Crystal, Space group, Functional, Remark, Highest-frequency Γ mode without LO–TO splitting [cm^-1], experimental value
strontium metaborate (SrB2O4), "Pbcn, orthorhombic", r2SCAN, without LO-TO splitting, 1594, -
lanthanum niobate (LaNbO4), "Cmc2_1, orthorhombic", r2SCANh, without LO-TO splitting, 819, "LaNbO4 (monoclinic fergusonite, C2/c): highest zone-centre phonon = 803.4 cm⁻¹ (powder, 300 K, Raman spectroscopy)"
BiTiTaO6, "Pna2_1, orthorhombic", r2SCANh, without LO-TO splitting, 880, -
KNaSb2Se4, "P1, triclinic", r2SCAN+rVV10, without LO-TO splitting, 246, -
LuCdF5, "C2/c, monoclinic", PBE0, without LO-TO splitting, 535, -
cadmium titanate (CdTiO3), "Pmc2_1, orthorhombic", r2SCANh, without LO-TO splitting, 803, "CdTiO3 (R-3): highest zone-centre phonon = 694 cm⁻¹ (powder, Raman spectroscopy)"
Na6Cu3Ti2GeO12, C2/m, r2SCAN, without LO-TO splitting, 644, -
Ba2ScPaO6, "C2/m, monoclinic", LDA, without LO-TO splitting, 763, -
Gd9Ti6NbO28, Pm, r2SCAN, without LO-TO splitting, 804, -
HoLuF6, Fm-3m, r2SCAN0, without LO-TO splitting, 621, -
MgZnIn4Ge2N8, P1, r2SCANh, without LO-TO splitting, 733, -
pyrite-type zinc disulfide, -, HSE06, without LO-TO splitting, 526, -